Computed values

[PBE+D3(BJ)] TaBiS4 (P-6m2, No. 187): N(E) within ~0.2 eV of EF = 0.737 states/eV per atom
[GGA-PBEsol] Sb2TiGaO6 (I4/m, No. 87), 12 GPa: N(E) within ~0.2 eV of EF = 0.273 states/eV per atom
[GGA-PBEsol] Hf2CSi (Pmmn, No. 59), 3 GPa: N(E) within ~0.2 eV of EF = 0.261 states/eV per atom
[r²SCAN+rVV10] Co4HfZrSi4 (P4/mmm), +3.6% uniaxial strain along [110]: N(E) within ~0.2 eV of EF = 0.571 states/eV per atom
[GGA-PBEsol] PbZnEr (F-43m, No. 216) (remark: not the ground state): N(E) within ~0.2 eV of EF = 2.340 states/eV per atom, Fermi velocity averaged over the Fermi surface = 0.804 10⁵ m/s, spin polarisation of the electronic states near the Fermi level = -89.37 %, max. atomic spin moment ms = 2.344 Bohr magnetons
[r²SCAN] wurtzite manganese mononitride: N(E) within ~0.2 eV of EF = 0.504 states/eV per atom, Fermi velocity averaged over the Fermi surface = 4.052 10⁵ m/s, spin polarisation of the electronic states near the Fermi level = 7.40 %, max. atomic spin moment ms = 2.223 Bohr magnetons [expt.: MnN (θ, tetragonally distorted rocksalt, I4/mmm): ordered moment 3.3 μB (for Mn, 298 K, neutron powder diffraction)]
[PW91] rutile NbO2 (P42/mnm): N(E) within ~0.2 eV of EF = 0.509 states/eV per atom
[GGA-PBE] NbW (R-3m): N(E) within ~0.2 eV of EF = 1.155 states/eV per atom, relative energy vs. the Cmme polymorph = 460.1 meV/atom
[GGA-PBE] FeScLa2O6 (P-6m2, No. 187), lattice fixed to that of La2ScAlO6: N(E) within ~0.2 eV of EF = 0.267 states/eV per atom, spin polarisation of the electronic states near the Fermi level = 16.87 %, max. atomic spin moment ms = 3.179 Bohr magnetons
[r²SCAN] Ni3Ru3P4 (Pmm2, No. 25): N(E) within ~0.2 eV of EF = 0.374 states/eV per atom, spin polarisation of the electronic states near the Fermi level = -17.72 %, max. atomic spin moment ms = 0.339 Bohr magnetons
[r²SCAN] MoZrCSi (R3m, No. 160): N(E) within ~0.2 eV of EF = 0.299 states/eV per atom, Fermi velocity averaged over the Fermi surface = 2.994 10⁵ m/s
[GGA-PBEsol] Zr2Ge2PI (P4mm, No. 99) (remark: doubtful): N(E) within ~0.2 eV of EF = 0.217 states/eV per atom
[GGA-PBEsol] Co2PtSi6 (P-3m1): N(E) within ~0.2 eV of EF = 0.241 states/eV per atom
[GGA-PBE] PtPb (P63/mmc): N(E) within ~0.2 eV of EF = 0.524 states/eV per atom, Fermi velocity averaged over the Fermi surface = 7.435 10⁵ m/s
[GGA-PBEsol] GaIn4SbAs4 (I4mm, No. 107) (remark: doubtful): N(E) within ~0.2 eV of EF = 0.461 states/eV per atom
[r²SCAN] Co5IrTi2 (Amm2, No. 38): N(E) within ~0.2 eV of EF = 1.037 states/eV per atom
[WC] Sn2CuPd (Pnnm, No. 58), lattice fixed to that of AuCuSn2: N(E) within ~0.2 eV of EF = 0.437 states/eV per atom
[LDA] HfZr4CN4 (Imm2): N(E) within ~0.2 eV of EF = 0.311 states/eV per atom
[rev-vdW-DF2] InGaSbI (P3m1): N(E) within ~0.2 eV of EF = 0.367 states/eV per atom
[GGA-PBE] LaTe3 (lanthanum tritelluride), free-standing 2D crystal: N(E) within ~0.2 eV of EF = 0.218 states/eV per atom
[GGA-PBEsol] ZrN (Fm-3m), on the lattice of TiN: N(E) within ~0.2 eV of EF = 0.256 states/eV per atom, Fermi velocity averaged over the Fermi surface = 12.28 10⁵ m/s, isotropic shear modulus μ (Hill approximation) = 259.5 GPa, E_VRH = 686.8 GPa, elastic modulus C11 = 1479 GPa, elastic modulus C12 = 232.6 GPa [expt.: unstrained ZrN (NaCl type, Fm-3m): shear modulus 159 GPa; unstrained ZrN (fcc, Fm-3m): Young's modulus 510 GPa]
[LDA] Heusler MnCo2Sb (remark: doubtful): N(E) within ~0.2 eV of EF = 0.875 states/eV per atom, spin polarisation of the electronic states near the Fermi level = -44.79 %
[GGA-PBEsol] delafossite CoPtO2: N(E) within ~0.2 eV of EF = 0.163 states/eV per atom
[LDA (VWN)] NbCrS4 (P-6m2, No. 187), ε_biax = +1% in the (0001) plane (remark: doubtful): N(E) within ~0.2 eV of EF = 0.527 states/eV per atom
[GGA-PBEsol] FeF2 (iron difluoride) (P42/mnm, No. 136), -2% uniaxial strain parallel to [110] (remark: not the ground state): N(E) within ~0.2 eV of EF = 0.661 states/eV per atom, spin polarisation of the electronic states near the Fermi level = -100 %, max. atomic spin moment ms = 3.668 Bohr magnetons, E_strained − E_unstrained = 2.960 meV/atom, applied uniaxial stress (σ > 0 for tension) = -3.275 GPa [expt.: unstrained FeF2 (rutile, P42/mnm): ordered moment 3.93 μB (single crystal, for Fe, high-energy nonresonant magnetic x-ray diffraction)]
[GGA-PBEsol] Ru3VZr2Si3 (Amm2, No. 38), ε_biax = -1% in the (001) plane: N(E) within ~0.2 eV of EF = 0.638 states/eV per atom, spin polarisation of the electronic states near the Fermi level = 8.86 %, max. atomic spin moment ms = 0.724 Bohr magnetons, E_strained − E_unstrained = 3.821 meV/atom, average of the two in-plane principal stresses (tension taken as positive) = -3.661 GPa
[GGA-PBE] Ga2NP (P3m1, No. 156), 5 GPa: N(E) within ~0.2 eV of EF = 0.077 states/eV per atom
[GGA-PBE] MoHfTi2Si4 (Pmm2, No. 25): N(E) within ~0.2 eV of EF = 0.631 states/eV per atom
[PBEsol+D3] SrMg2In (P4/mmm): N(E) within ~0.2 eV of EF = 0.515 states/eV per atom, Fermi velocity averaged over the Fermi surface = 6.923 10⁵ m/s
[revPBE] beta-titanium: N(E) within ~0.2 eV of EF = 2.402 states/eV per atom, Fermi velocity averaged over the Fermi surface = 2.829 10⁵ m/s
[GGA-PBEsol] PrBi2O4I (P4/mmm), at 8 GPa: N(E) within ~0.2 eV of EF = 1.047 states/eV per atom, spin polarisation of the electronic states near the Fermi level = 97.15 %, max. atomic spin moment ms = 1.744 Bohr magnetons
[LAK] MoSiC2 (P-4m2, No. 115): N(E) within ~0.2 eV of EF = 0.673 states/eV per atom, Fermi velocity averaged over the Fermi surface = 3.785 10⁵ m/s